Calculated properties

Task: estimate the r2SCAN meta-GGA result for Mg$_4$SSe$_2$Te (C222, No. 21) ([001] axis strained uniaxially by -0.8%).
Answer: volume 26.8 Å³/atom

Task: estimate the DFT (PBEsol) result for Ta$_3$Ru$_4$Ti (I4/mmm, No. 139).
Answer: near-Fermi-level density of states (DOS, window half-width ≈ 0.2 eV) 0.863 states/eV per atom, Voigt–Reuss–Hill shear modulus 93.30 GPa, VRH Young's modulus 250.5 GPa, c$_{11}$ 379.7 GPa, c$_{12}$ 213.8 GPa and c$_{13}$ 210.4 GPa

Task: estimate the HSE06 hybrid DFT result for Zr$_4$ZnCdN (P$\bar{1}$, No. 2) (fixed Zr$_4$ZnCdO cell).
Answer: near-Fermi-level density of states (DOS, window half-width ≈ 0.4 eV) 0.557 states/eV per atom

Experimentally, C18H10Cl2O2S2 (P-1) has a volume of 11.20 Å³/atom (130 K, diffraction).
Task: estimate the r2SCAN+D3(BJ) result for C18H10Cl2O2S2 (P-1).
Answer: volume 11.0 Å³/atom